First-principles data

Al2SeS (#187) by PBE+D3(BJ) → ΔHf -0.78 eV per atom
Hf5NbC3N3 (P3m1) by GGA-PBE → volume 11.9 Å³ per atom
HfZr2O6 (P-3m1) by GGA-PBE → harmonic mean of the directional hole effective masses 0.722 m_0
PdFe5 (P-6m2) by GGA-PBE (remark: doubtful) → volume 11.6 Å³ per atom
Sc2InN3 (#164) by HSE → computed minimum direct band gap 2.145 eV
Ge2HfSiN4O2 (#1), ε_[010] = -1%, uniaxial by GGA-PBE → effective mass of electrons 0.44 m_0
Al2Ge2O5 (#164) by r²SCAN (remark: doubtful: it includes the strain energy of another functional's geometry) → ΔHf -1.87 eV per atom
YLuO3 (#164) by GGA-PBE → volumetric mass density 7.840 g/cm3, average nearest-neighbor distance 2.249 Å, lattice parameter along the a axis 3.618 Å, c 11.65 Å, average distance from the Y site to its 7 nearest neighbors 2.371 Å
In2GaTe2Se (#156), under biaxial strain of -4.5% in the (0001) plane by PET-OMAD-S (machine-learned potential) → strain energy 22.60 meV per atom, half-trace of the in-plane stress tensor (compression negative) -3.100 GPa
Na3BN2 (P21/c), +1.6% biaxial strain in the (100) plane by PET-OMat-S (machine-learned potential) → strain energy 1.766 meV per atom, half-trace of the in-plane stress tensor (compression negative) 1.192 GPa
TiSiC2 (#156), under biaxial strain of +0.8% in the (11-20) plane by MACE-MPA-0 (machine-learned potential) (remark: without LO-TO splitting) → highest optical phonon frequency at Γ 636 cm^-1
SnGeSeTe, nanosheet, ε = +3% along the shortest lattice translation, zero transverse strain by rev-vdW-DF2 (remark: doubtful) → electron affinity χ 4.26 eV
Mg2ZnO3 (Immm), -1.6% biaxial strain in the (010) plane by GGA-PBEsol → strain energy 5.158 meV per atom, half-trace of the in-plane stress tensor (compression negative) -5.459 GPa
ZrTiN2 (#187) by WC → magnetization M 0.13 μ_B/atom
CaBrCl (#10), under biaxial strain of -2.4% in the (001) plane by GGA-PBEsol → maximum first-shell Br–neighbour separation r_max 2.888 Å
TaMo3N4 (#10) by revTPSS (remark: doubtful: it includes the strain energy of another functional's geometry) → ΔHf -0.60 eV per atom
ScZnTlC2 (#115), under an applied pressure of 20 GPa by GGA-PBE → volume 14.1 Å³ per atom
FePt3Pd2 (#47), in the FePt3Ni2 lattice by WC → magnetization M 0.60 μ_B/atom
Al3GaN4 (#156), under an applied pressure of 3 GPa by GGA-PBE → harmonic mean of the directional hole effective masses 0.785 m_0
CoPtPdNi (Cmmm) by GGA-PBE → maximum first-shell Pd–neighbour separation r_max 2.806 Å
TaNbAs2O10 (Pm) by GGA-PBE → effective mass of electrons 0.91 m_0
Li2HfVO4 (#123) by LDA → magnetization M 0.22 μ_B/atom
Ti3C2 (R3m) by LAK → mean density of states in a window of roughly ±0.2 eV centred on EF 0.469 states/eV per atom
Ti3PtSi4 (#6) by vdW-DF → computed Eg 0.00 eV
MoRu2IrO8 (#35) by revTPSS → mean density of states in a window of roughly ±0.4 eV centred on EF 0.443 states/eV per atom
ZnO (F-43m) by GGA-PBEsol (remark: doubtful) → static dielectric constant 11.8 [experimental value: ZnO (P63mc): static permittivity = 8.5 (300 K)]
Ca4MoCr3O12 (#1) by r²SCAN → magnetization M 0.10 μ_B/atom
RhNiAl2 (P4/mmm) by GGA-PBEsol → B0 191 GPa
InBN2 (R3m) by r2SCAN+SOC → ΔHf 0.06 eV per atom
MoFeNi (P3m1) by GGA-PBEsol → mean ρ0 × λ over crystal directions 6.246 10⁻¹⁶ Ω m², product of resistivity and electron mean free path in the ab plane 4.998 10⁻¹⁶ Ω m², out-of-plane (c-axis) ρλ product 12.48 10⁻¹⁶ Ω m²
spinel CdGa2O4 (Fd-3m) by r²SCAN → computed Eg 2.30 eV [experimental value: band gap = 3.5 eV (powder, diffuse reflectance)]
In4Se3S (R3m), at 1 GPa by HSE → computed minimum direct band gap 0.797 eV